First-principles data

Formula & Symmetry & Case & Theory & Volume [Å³/atom] & expt. \\
\hline
Be3ZnS2Te2 & R3m & - & r²SCAN & 20 & - \\
trigonal Zn$_2$MgO$_3$ & P3m1, #156 & at 16 GPa & SevenNet-l3i5 (machine-learned potential) & 11 & - \\
cubic perovskite cesium lead fluoride & - & -1% biaxial strain in the (001) plane & WC & 22 & unstrained CsPbF3 (Pm-3m): volume = 22.12 Å³/atom (diffraction) \\
Ag & Fm-3m & - & PBE & 18 & volume = 17.06 Å³/atom (diffraction) \\
La2ZnTi3O10 & I-4m2 & +1.6% biaxial strain in the (110) plane & PBE & 13 & - \\
theta-tantalum nitride & - & +1.2% biaxial strain in the (0001) plane & MACE-MPA-0 (machine-learned potential) & 11 & unstrained TaN (P-6m2): volume = 10.78 Å³/atom (diffraction) \\
rhombohedral indium(III) oxide & R-3m, #166 & - & PET-OMAD-S (machine-learned potential) & 26 & In2O3 (R-3c): volume = 12.61 Å³/atom (diffraction) \\
TaGa3 & I4/mmm & - & PBE & 16 & volume = 16.05 Å³/atom (diffraction) \\
tetragonal HgCdSTe & P4/mmm, #123 & - & r2SCAN+SOC & 25 & - \\
Y2Sc2InN5 & I4/mmm & -2.4% biaxial strain in the (001) plane & PET-OMAD-S (machine-learned potential) & 12 & - \\
monoclinic PbSnCs$_2$Cl$_3$Br$_3$ & Pm, #6 & at 1.5 GPa & PBE & 36 & - \\
trigonal PbSiP$_2$ & P3m1, #156 & at 2 GPa & optB88-vdW & 25 & - \\
orthorhombic Sn$_4$SSe$_2$Te & Pmmm, #47 & - & PBEsol & 27 & - \\
Mo4S5Se3 & Pm & Pm order with 35% unlike pairs & SevenNet-l3i5+D3(BJ) (machine-learned potential) & 18 & - \\
monoclinic Ga$_3$InO$_6$ & Cm, #8 & +1.5% biaxial strain in the (001) plane & SevenNet-0 (machine-learned potential) & 12 & - \\
rhombohedral AgAuO$_8$Cl$_2$ & R3m, #160 & - & MACE-MPA-0+D3(BJ) (machine-learned potential) & 19 & - \\
Ca2HfZrS6 & R3 & - & PBE & 24 & - \\
cubic CdAg & Fd-3m, #227 & - & r²SCAN & 19 & CdAg (Pm-3m): volume = 18.46 Å³/atom (diffraction) \\
trigonal WSiC$_2$ & P3m1, #156 & -2.4% biaxial strain in the (0001) plane & SevenNet-l3i5 (machine-learned potential) & 11 & - \\
tetragonal Ni$_3$PdCo$_3$Fe & P-4m2, #115 & +1.2% uniaxial strain along [001] & SevenNet-0 (machine-learned potential) & 11 & - \\
trigonal Al$_3$Ga$_5$Se$_8$ & P3m1, #156 & +2% biaxial strain in the (0001) plane & r2SCAN+D3(BJ) & 25 & - \\
monoclinic CrAgSrF$_7$ & C2, #5 & - & PBE+U & 15 & - \\
monoclinic SnSi$_3$C$_2$Ge$_2$ & Pm, #6 & -0.8% biaxial strain in the (010) plane & PBEsol & 16 & - \\
trigonal Ga$_4$In$_4$S$_3$Se$_5$ & P3m1, #156 & - & PBE+D3(BJ) & 26 & - \\